Computed values

Task: estimate the DFT-r2SCAN result for the potassium sodium aluminum fluoride K2NaAlF6 [Fm-3m].
Answer: atomic volume 13 A^3/atom
Experiment gives it a volume of 13.36 Å³/atom (diffraction).